With DFT-r2SCAN, we obtain for ErRh2Si2 (space group I4/mmm) a mean Er Bader volume of 15.0 Å³, a mean Rh Bader volume of 18.6 Å³ and a mean Si Bader volume of 13.8 Å³.

With DFT-r2SCAN, we obtain for Mg3S2Se (space group Immm) a compression modulus of 74 GPa.

Calculations on the 119Sn Mössbauer spectrum of Y6SnTe2Se3 (space group C2/m) with r2SCAN+rVV10 yield a Sn IS vs. CaSnO3 or SnO2 of 1.84 mm/s, a Mössbauer quadrupole splitting of tin of 0.12 mm/s, an EFG tensor eigenvalue Vzz for Sn of -1.47 ×10²¹ V/m² and a Sn quadrupolar asymmetry parameter ηQ of 0.27.

Calculations on Ba2GeO4 (space group Pnma) with r2SCAN shifted to the HSE06 gap yield a RI (long-wavelength limit) of 1.73, an ion-clamped dielectric constant of 3.00, a real part of the complex refractive index at 589 nm of 1.76, a long-wavelength birefringence of 0.007, an optical anisotropy Δn (589 nm) of 0.006 and an Abbe number Vd of 43. In experiments on Ba2GeO4 (Pnma), the refractive index is 1.87 (orthorhombic, at 589 nm, greatest principal value).

Calculations on Cl4F2K2Pb (space group C2/m) with r2SCAN+rVV10 yield an E(VB) − E(VB−1) of 0.21 eV.

With r2SCAN+rVV10, we obtain for NdBi (space group Fm-3m) a volume of 33.9 Å^3/atom. In the lab, it shows a volume of 33.14 Å³/atom (diffraction).

Calculations on Cu3GaPd4 (space group I4/mmm) with DFT-r2SCAN yield an average partial charge on palladium by Bader partitioning of -0.34 e, an average partial charge on copper by Bader partitioning of 0.23 e and an average partial charge on gallium by Bader partitioning of 0.68 e.

With DFT-r2SCAN, we obtain for Pd3SbSr2 (space group R-3m) a C_abs/V of a small sphere in water (400–700 nm) of 28 μm²/μm³ and a C_abs/V of a small sphere in water (700–1350 nm) of 7.8 μm²/μm³.

With DFT-r2SCAN, we obtain for Cu2MgRh (space group F-43m) a Fermi-level DOS projected onto Rh 4d orbitals (per eV per Rh atom) of 0.31 and a Fermi-level DOS projected onto Cu 3d orbitals (per eV per Cu atom) of 0.077.

Calculations on FeH4Mo2NO8 (space group Pnma) with r2SCAN+U yield an electron effective mass along [010] of 5.4 mₑ.

Calculations on Mg3PdRh2 (space group Cmmm) with DFT-r2SCAN yield a free-carrier plasma frequency of 5.80 eV, a √⟨v_F²⟩ of 7.12 ×10⁵ m/s, a figure of merit ρ0λ of 11.1 ×10⁻¹⁶ Ω m², an ωp,min of 5.59 eV, a maximum Drude plasma frequency of 5.98 eV and a best-axis ρλ of 10.6 ×10⁻¹⁶ Ω m².

With DFT-r2SCAN, we obtain for Pd3PtSi4Sr2 (space group P-4m2) a free-carrier plasma frequency of 5.09 eV, a √⟨v_F²⟩ of 6.74 ×10⁵ m/s, a figure of merit ρ0λ of 13.1 ×10⁻¹⁶ Ω m², an ωp,min of 3.41 eV, a maximum Drude plasma frequency of 5.75 eV and a best-axis ρλ of 9.86 ×10⁻¹⁶ Ω m².

Calculations on Sc4Pd2PtAg (space group R-3m) with DFT-r2SCAN yield an EFG tensor eigenvalue Vzz for Pd of -0.77 ×10²¹ V/m², a Pd quadrupolar asymmetry parameter ηQ of 0.00, a modulus of the palladium nuclear quadrupole coupling e²Qq/h of 12.3 MHz, a position of the highest-frequency peak in the palladium NQR spectrum of 3.68 MHz, an EFG tensor eigenvalue Vzz for Ag of -1.19 ×10²¹ V/m² and an Ag quadrupolar asymmetry parameter ηQ of 0.00.

With r2SCAN+rVV10, we obtain for ramanite-(Cs) (CsB5O6(OH)4·2H2O) a 11 component of the elastic stiffness tensor in Voigt notation of 29.0 GPa, a 12 component of the elastic stiffness tensor in Voigt notation of 27.6 GPa, a 13 component of the elastic stiffness tensor in Voigt notation of 7.8 GPa, a 22 component of the elastic stiffness tensor in Voigt notation of 58.9 GPa, a 23 component of the elastic stiffness tensor in Voigt notation of 6.5 GPa and a 33 component of the elastic stiffness tensor in Voigt notation of 86.4 GPa.

With r2SCAN+rVV10, we obtain for Br4FRb5 (space group I4) an electron effective mass m* of 0.41 mₑ.

With DFT-r2SCAN, we obtain for Co3RuS8 (space group R-3) a formation energy per atom of -0.51 eV/atom.

Calculations on C18H36La2O18S6 (space group P-1) with r2SCAN+rVV10 yield an E(VB) − E(VB−1) of 0.06 eV.

Calculations on Y4InSn3 (space group Pmm2) with DFT-r2SCAN yield a compression modulus of 68 GPa.

With DFT-r2SCAN, we obtain for Al7Zn (space group Fm-3m) a shear modulus G of 45.8 GPa, a modulus of elasticity in tension of 118 GPa, a transverse contraction ratio of 0.29, a ρ of 3.35 g/cm³, an inverse volume compressibility of 92.1 GPa and an A^U of 0.03.

Calculations on Ag2Au6Zn (space group P42/mnm) with DFT-r2SCAN yield a resistivity–mean free path product along the worst axis of 11.8 ×10⁻¹⁶ Ω m².

With DFT-r2SCAN, we obtain for Cs6CdF8 (space group R-3) an EFG tensor eigenvalue Vzz for Cs of 3.58 ×10²¹ V/m², a Cs quadrupolar asymmetry parameter ηQ of 0.41, a modulus of the cesium nuclear quadrupole coupling e²Qq/h of 0.297 MHz, a position of the highest-frequency peak in the cesium NQR spectrum of 0.063 MHz, an EFG tensor eigenvalue Vzz for Cd of 0.34 ×10²¹ V/m² and a Cd quadrupolar asymmetry parameter ηQ of 0.00.

With DFT-r2SCAN, we obtain for Au5Er2F21 (space group P-1) an occupation n_5d per Er atom of 0.9, a barycentre of the filled part of the Er 5d band referenced to the valence band edge Ev of -3.89 eV, an occupation n_5d per Au atom of 8.6, a barycentre of the filled part of the Au 5d band referenced to the valence band edge Ev of -2.74 eV, an occupation n_2p per F atom of 5.5 and a barycentre of the filled part of the F 2p band referenced to the valence band edge Ev of -2.88 eV.

Calculations on Ho5In4Ni2 (space group Pbam) with DFT-r2SCAN yield a nearest-neighbour bond length d(Ho–Ni) of 2.71 Å, a nearest-neighbour bond length d(Ni–In) of 2.82 Å and a nearest-neighbour bond length d(Ho–In) of 3.13 Å.

With r2SCAN+rVV10, we obtain for CeP8Sr4Th3 (space group R-3m) an occupation n_3p per P atom of 4.2 and a barycentre of the filled part of the P 3p band referenced to the valence band edge Ev of -1.26 eV.